First-principles data

Crystal & Symmetry & System & measured & Functional & Remark & Result \\
\hline
Al2As3Ga & Cmc21, No. 36 & neutral Ga vacancy, 72-atom simulation cell & - & r2SCAN0 & - & theoretical largest spacing between adjacent energy levels near the Fermi level 1.307 eV; total spin magnetic moment of the cell 3 Bohr magnetons; largest on-site spin moment 0.381 Bohr magnetons \\
Cu2F8Mg & I422, No. 97 & - & - & HSE & doubtful: two programs disagree under PBEsol & theoretical largest spacing between adjacent energy levels near the Fermi level 3.698 eV; theoretical energy gap between occupied and unoccupied states 3.698 eV \\
Ag4CdGe2S7 & Cc, No. 9 & Se-for-S substitution (site 2 of 7), 1 of 14 replaced & - & HSE & - & theoretical largest spacing between adjacent energy levels near the Fermi level 1.701 eV; theoretical energy gap between occupied and unoccupied states 1.701 eV \\
Cl8Mn3Na2 & R-3m, No. 166 & - & - & HSE & - & theoretical largest spacing between adjacent energy levels near the Fermi level 4.751 eV; theoretical energy gap between occupied and unoccupied states 4.751 eV; largest on-site spin moment 4.567 Bohr magnetons \\
Al5As4GaSb2 & P2, No. 3 & - & - & GGA-PBEsol & - & theoretical largest spacing between adjacent energy levels near the Fermi level 0.681 eV; theoretical energy gap between occupied and unoccupied states 0.681 eV \\
GaB5P6 & Cm & - & - & HSE & - & theoretical largest spacing between adjacent energy levels near the Fermi level 0.870 eV; theoretical energy gap between occupied and unoccupied states 0.870 eV \\
InGa3Al4Se8 & P3m1 & - & - & DFT-LDA & - & theoretical largest spacing between adjacent energy levels near the Fermi level 0.800 eV; theoretical energy gap between occupied and unoccupied states 0.800 eV \\
gasparite-(La) (lanthanum orthoarsenate) & - & Si-for-As substitution, 1 of 4 replaced & - & HSE & - & theoretical largest spacing between adjacent energy levels near the Fermi level 4.339 eV; theoretical energy gap between occupied and unoccupied states 2.040 eV; total spin magnetic moment of the cell 1 Bohr magnetons; largest on-site spin moment 0.692 Bohr magnetons \\
alpha-copper(II) orthovanadate & - & - & band gap 2.18 eV (powder, diffuse reflectance) & M06-SX & - & theoretical largest spacing between adjacent energy levels near the Fermi level 3.657 eV; theoretical energy gap between occupied and unoccupied states 3.657 eV; largest on-site spin moment 0.780 Bohr magnetons \\
Al2As5Ga4Sb & P1, No. 1 & - & - & r²SCAN & - & theoretical largest spacing between adjacent energy levels near the Fermi level 0.891 eV; theoretical energy gap between occupied and unoccupied states 0.891 eV \\
CdTe3Zn2 & Cc, No. 9 & Hg-for-Cd substitution, 1 of 6 replaced & - & M08-HX & - & theoretical largest spacing between adjacent energy levels near the Fermi level 4.480 eV; theoretical energy gap between occupied and unoccupied states 4.480 eV \\
AlK3O3 & C2/m, No. 12 & - & - & HSE & - & theoretical largest spacing between adjacent energy levels near the Fermi level 4.525 eV; theoretical energy gap between occupied and unoccupied states 4.525 eV \\
As2CaGa2O7 & R32, No. 155 & neutral O vacancy (2-fold site), 36-atom simulation cell & - & DD-r2SCANH & - & theoretical largest spacing between adjacent energy levels near the Fermi level 6.503 eV; theoretical energy gap between occupied and unoccupied states 6.503 eV \\
CdGeO4Zn & Cm, No. 8 & neutral O vacancy (site 2 of 8), 28-atom simulation cell & - & HSE & - & theoretical largest spacing between adjacent energy levels near the Fermi level 2.474 eV; theoretical energy gap between occupied and unoccupied states 2.474 eV \\
Al4CO4 & Cmc21 & Pd substituting for Al (site 2 of 3), 1 in 24 & - & HSE & - & theoretical largest spacing between adjacent energy levels near the Fermi level 2.067 eV; theoretical energy gap between occupied and unoccupied states 2.067 eV; total spin magnetic moment of the cell 1 Bohr magnetons; largest on-site spin moment 0.634 Bohr magnetons \\
Nb4Pt5Sn5 & I-4, No. 82 & - & - & HSE & - & theoretical largest spacing between adjacent energy levels near the Fermi level 1.298 eV; theoretical energy gap between occupied and unoccupied states 1.298 eV \\
ordered W0.5Mo0.5SSe & P-6m2, No. 187 & P-for-S substitution, 1 of 8 replaced & W0.5Mo0.5SSe (alloy, P63/mmc): optical gap 1.74 eV (nanostructure, UV-Vis absorbance) & r2SCAN+D3(BJ) & - & theoretical largest spacing between adjacent energy levels near the Fermi level 0.518 eV; theoretical energy gap between occupied and unoccupied states 0.000 eV \\
wurtz-kesterite Ag2S4SiZn & - & - & band gap 3.28 eV (monoclinic, direct) & HSE & - & theoretical largest spacing between adjacent energy levels near the Fermi level 2.986 eV; theoretical energy gap between occupied and unoccupied states 2.986 eV \\
BeS4Te3Zn6 & Cm, No. 8 & neutral Te vacancy (next to 2 Be and 2 Zn), 28-atom simulation cell & - & HSE & - & theoretical largest spacing between adjacent energy levels near the Fermi level 1.731 eV; theoretical energy gap between occupied and unoccupied states 1.731 eV \\
Nb4Pt5Ge5 & P1 & - & - & HSE & - & theoretical largest spacing between adjacent energy levels near the Fermi level 1.384 eV; theoretical energy gap between occupied and unoccupied states 1.384 eV \\
K2PdSe2 & Immm, No. 71 & neutral Se-on-Pd antisite, 35-atom simulation cell & - & HSE & - & theoretical largest spacing between adjacent energy levels near the Fermi level 1.718 eV; theoretical energy gap between occupied and unoccupied states 1.718 eV \\
AuCdCsTe2 & C2/m, No. 12 & - & - & GGA-PBEsol & - & theoretical largest spacing between adjacent energy levels near the Fermi level 1.651 eV; theoretical energy gap between occupied and unoccupied states 1.651 eV \\
Cu2O5W & C2/m, No. 12 & - & - & HSE & doubtful & theoretical largest spacing between adjacent energy levels near the Fermi level 2.977 eV \\
Ca2MnI6 & - & sheet & - & HSE & - & theoretical largest spacing between adjacent energy levels near the Fermi level 4.330 eV; theoretical energy gap between occupied and unoccupied states 4.330 eV; largest on-site spin moment 4.560 Bohr magnetons \\